DFT results

formula; symmetry; method; average volume per atom [Å³/atom]; experiment
In2AlSbAs2; P3m1, #156; PBEsol; 28.4; -
BaSrBi; Imm2, #44; PBE; 43.3; -
HfSnSe2Te2; Pm, #6; PBE+D3(BJ); 28.5; -
TaFeP; Pnma, #62; MACE-MPA-0 (machine-learned potential); 12.7; -
SiGe2C5; I-42m, #121; PET-OMat-S (machine-learned potential); 9.9; -
SiGe5N8; Pm, #6; PBEsol; 12.0; -
Tl2VCS; P-6m2; r2SCAN; 20.4; -
NaAg2SbS4; I-42m, #121; PET-OMAD-S (machine-learned potential); 24.5; -
Fe2Co5; C2/m, #12; PBEsol; 10.7; -
CaPbHf2O6; Pmm2; PBEsol; 14.0; -
Co2Ni2As3P; Pmm2, #25; PBEsol; 13.2; -
Sc3AlN4; Pm-3m, #221; RPBE; 11.1; -
B2 MgAu; -; SevenNet-l3i5 (machine-learned potential); 18.1; volume = 17.31 Å³/atom (diffraction)
Pt8SiGe3; P4/mmm, #123; r2SCAN+D3(BJ)-ATM; 16.2; -
CaMgF4; P4/mmm, #123; PBEsol; 11.6; -
ScGaAlN3; P3m1, #156; MACE-MPA-0+D3(BJ) (machine-learned potential); 12.0; -
Nb2W2MoS10; Cm; rVV10; 19.0; -
CaF2-type cobalt disilicide; -; LDA; 12.2; volume = 12.87 Å³/atom (diffraction)
Ni3Sn; Pmmn, #59; PBE; 13.0; Ni3Sn (Fm-3m): volume = 13.37 Å³/atom (diffraction)
gold(I) chloride (AuCl); I41/amd, #141; PBE; 28.3; -
Sn2Ge5Si; Pm, #6; PBEsol; 25.2; -
wurtzite InAs; P63mc; PBE; 30.1; InAs (F-43m): volume = 27.79 Å³/atom (diffraction)
cubic scandium dodecaboride; -; PBEsol; 7.7; volume = 7.80 Å³/atom (diffraction)
Fe2SeTe; P-6m2; PBEsol; 16.2; -
Li8Ag4BiSb3; P-43m, #215; MACE-MPA-0 (machine-learned potential); 18.5; -
ZrSi2O6; C222, #21; PBEsol; 17.1; -
IrCoSi2; P21, #4; SevenNet-0 (machine-learned potential); 12.4; -
HfZrSn2O8; Pmm2, #25; r2SCAN; 20.5; -
MgCd2O3; Cm; PBE+D3; 15.1; -
HfZr3O8; I-42m; PBEsol; 11.1; -
CsRbSnBrCl5; Imm2, #44; LDA; 27.9; -
zinc-blende GaP; F-43m; LDA; 19.9; volume = 20.24 Å³/atom (diffraction)